First-principles data

Task: estimate the SevenNet-l3i5 (machine-learned potential) result for tetragonal SrZrO$_{2}$Te (No. 99).
Answer: volume 22.2 Å3/atom

Q: What does ωB97X give for rhombohedral CsPbBr$_{3}$ (No. 167) (-1.5% equibiaxial strain in (0001))?
A: The volume is 41.3 Å3/atom.
When unstrained CsPbBr3 (Pnma) is measured, the volume is 39.83 Å³/atom (diffraction).

Q: What does DFT-r2SCAN give for K2SrSnS4 (I-42m) (-1.5% biaxial strain in the (001) plane)?
A: The volume is 26.4 Å3/atom.

Q: What does PET-OMAD-S (machine-learned potential) give for monoclinic K$_{5}$AuI$_{4}$ (No. 12)?
A: The volume is 41.7 Å3/atom.

Task: estimate the PET-MAD-S 1.6 (machine-learned potential) result for In2Ga5AlAs8 (P3m1).
Answer: volume 24.2 Å3/atom

Q: What does DFT-PBEsol give for orthorhombic FeRuGa$_{6}$ (No. 31)?
A: The volume is 16.4 Å3/atom.

Q: What does DFT-PBEsol give for PtLi3 (Pmmm)?
A: The volume is 14.3 Å3/atom.

Task: estimate the PET-OMat-S (machine-learned potential) result for monoclinic Zr$_{2}$TiPdSi$_{4}$ (No. 6).
Answer: volume 16.3 Å3/atom

Task: estimate the DFT-r2SCAN result for InB4PSb4 (I-4).
Answer: volume 19.1 Å3/atom

Q: What does DFT (LDA) give for Rh2O3(II)-type In$_{2}$O$_{3}$?
A: The volume is 12.2 Å3/atom.
Experimentally, In2O3 (R-3c) has a volume of 12.61 Å³/atom (diffraction).

Q: What does SCAN+rVV10 give for tetragonal CaSc$_{2}$AlO (No. 123)?
A: The volume is 18.2 Å3/atom.

Task: estimate the DFT-HSE06 result for rhombohedral CsLaTe$_{2}$ (No. 160) (+1.2% uniaxial deformation along [11$\bar{2}$0]).
Answer: volume 44.0 Å3/atom